Crystal	Space group	System	Theory	Remark	Result	experimental value
ordered Cd0.75Zn0.25O	Cm	-	LDA	-	formation enthalpy -1.3 eV per atom	-
MgCdZn2O4	P3m1	+2% uniaxial strain along [11-20]	PBE	-	⟨ε⊥⟩ -0.698 %	-
NbSi6C7	R3m	+1% (0001) biaxial strain	PBE	-	density of states within about 0.4 eV of the Fermi energy 0.173 states/eV per atom; E(ε) − E(0) 3.493 meV/atom; average in-plane stress (tensile positive) 4.947 GPa	-
Mo4Re	C2/m	+0.5% (001) biaxial strain	PBEsol	doubtful	E(ε) − E(0) 0.995 meV/atom	-
Mg3Cd2Zn3Se8	Cmm2	-	PBEsol	-	average electron effective mass 0.12 m_0	-
wurtzite GaAs	P63mc	-1.5% (0001) biaxial strain	GW (G0W0@PBE)	-	computed band gap Eg 1.3 eV	GaAs (phase not stated): band gap = 1.42 eV (approximate, undoped)
HfTa3Si2Ge2	Pm	-	PBE	-	density of states within about 0.2 eV of the Fermi energy 0.568 states/eV per atom	-
CsCl-type CsBr	Pm-3m	-2.4% biaxial strain in the (110) plane	GW (G0W0@PBE)	-	computed min. direct gap 6.950 eV	unstrained CsBr (Pm-3m): band gap = 7.3 eV
Ba3HfTi2O9	Cmm2	-	r2SCAN	doubtful: it includes the strain energy of another functional's geometry	formation enthalpy -3.6 eV per atom	-
KI	Fm-3m	under uniaxial strain of -0.5% in the [110] direction	GW (G0W0@LDA)	-	computed min. direct gap 6.042 eV	unstrained KI (rocksalt, Fm-3m): band gap = 6.3 eV (80 K, direct, Γ15(3/2)-Γ1 interband threshold, optical absorption)
La2MoO6	P-31m	-	WC	doubtful: it includes the strain energy of another functional's geometry	formation enthalpy -2.6 eV per atom	-
Hf3Si2	P63/mmc	-	AM05	-	computed band gap Eg 0.0 eV	-
ordered Si0.5Ge0.5	P-3m1	+2.4% biaxial strain in (0001), no Poisson relaxation	PET-OMat-S (machine-learned potential)	without LO-TO splitting	top zone-centre optical mode 454 1/cm	Si0.5Ge0.5 (diamond-type random alloy, Fd-3m): highest zone-centre phonon = 490 cm⁻¹ (film, 300 K, Raman scattering)
Mg6ZnS7	R-3m	-	PBEsol	-	computed min. direct gap 2.218 eV	-
B2 PdAl	Pm-3m	+1% biaxial strain in the (110) plane	PBE	-	crystal density 7.526 g cm⁻³; mean nearest-neighbor separation 2.657 Å; min. Al–1NN distance 2.657 Å; maximum first-shell Al–neighbour separation r_max 2.691 Å; relative change in the (110) interplanar spacing -0.905 %	unstrained PdAl (cubic, Pm-3m): density = 7.812 g/cm³ (phase stable above 1128 K, X-ray)
Ti3CoPd2Ge3	Amm2	shear strain of +0.75% between the [010] and [001] directions	PET-OMat-S (machine-learned potential)	-	E(ε) − E(0) 0.143 meV/atom; shearing stress (τ) 0.436 GPa	-
YScB4N6	Cm	-	mBJ	-	average electron effective mass 1.26 m_0	-
Cd3HgS2Se2	Pmm2	+1.5% biaxial strain in the (100) plane	PBEsol	-	maximum first-shell Hg–neighbour separation r_max 2.661 Å; relative change in the (100) interplanar spacing -1.494 %	-
AgCuAl	P3m1	-	r2SCAN	-	lowest ω_opt(Γ) (< 0 if imaginary) 79.18 1/cm	-
NaAgO	Pnma	P = 8 GPa	r2SCAN	-	average volume per atom 13 Å3/atom	NaAgO (I-4m2) at ambient pressure: volume = 17.37 Å³/atom (diffraction)
AlB2-type ZrB2	P6/mmm	-2.4% biaxial strain in the (0001) plane	PBE	without LO-TO splitting	top zone-centre optical mode 857 1/cm	-
rutile TiO2	P42/mnm	-	PBEsol	-	crystal density 4.274 g cm⁻³; mean nearest-neighbor separation 1.943 Å; unit-cell edge length a 4.594 Å; c lattice constant 2.940 Å; shortest distance between titanium and a neighbouring atom 1.943 Å	density = 4.25 g/cm³ (rutile, from X-ray cell), a = 4.584, c = 2.953 Å (rutile)
InSc5N6	P-6m2	-	PBEsol	-	average electron effective mass 0.58 m_0	-
ordered Mg0.25Zn0.75O	I-42m	+2.4% (001) biaxial strain	AM05	-	average volume per atom 12 Å3/atom	-
MnFePtPd9	P3m1	-	optB88-vdW	-	density of states within about 0.4 eV of the Fermi energy 1.042 states/eV per atom; spin polarization ratio near the Fermi energy -21.53 %; highest spin moment of any atom 4.142 Bohr magnetons	-
TiSi	Cmmm	+1.5% (001) biaxial strain	r2SCAN	-	density of states within about 0.2 eV of the Fermi energy 0.528 states/eV per atom; E(ε) − E(0) 4.522 meV/atom; average in-plane stress (tensile positive) 3.319 GPa	-
KLaCr2O6	P4/mmm	-	PET-OMat-S (machine-learned potential)	without LO-TO splitting	top zone-centre optical mode 512 1/cm	-
BiVS4	P-6m2	-	PBE+D3(BJ)	-	formation enthalpy -0.3 eV per atom	-
Ba3Sn2	P43212	under uniaxial strain of +0.5% in the [001] direction	r2SCAN	-	E(ε) − E(0) 0.095 meV/atom; uniaxial stress σ (positive in tension) 0.219 GPa	-
B3AlN2P2	P3m1	-	PBEsol	-	average electron effective mass 0.41 m_0	-
HfNi2Si2	I4/mmm	+2.4% biaxial strain in (001), no Poisson relaxation	PBE	doubtful	E(ε) − E(0) 16.58 meV/atom	-
TaSn4S10	P-3m1	under uniaxial strain of +1.6% in the [1-100] direction	rVV10	-	average volume per atom 23 Å3/atom	-